Simulation summary

Compound  Symmetry  Theory  Calculated band gap [eV]  experiment
CuInSe2  P41212  DFT-HSE06  0.76  CuInSe2 (chalcopyrite, I-42d): band gap = 1.02 eV (approximate)
HfS$_2$  P$\bar{3}$m1  DFT-HSE06  2.07  band gap = 1.9 eV
Tl$_2$HgCl$_4$  P4/mmm  DD-RSH-CAM with spin-orbit coupling  3.59  -
high-pressure hexagonal Li$_2$CO$_3$  -  r2SCAN0  7.09  Li2CO3 (C2/c): optical gap = 7.5 eV (roughly, between 7.1 and 7.6 eV by the onset's assumed shape, at 295 K, by reflection electron energy loss spectroscopy)
Cs$_2$TiSn$_3$O$_9$  P6$_3$/m  r2SCANh  3.54  -
ReAlSi  Fdd2  DFT-HSE06  0.93  -
EuSO4  I-42m  DFT-r2SCAN  1.45  -
LiThAgP$_2$  P3m1  DFT-HSE06  1.38  -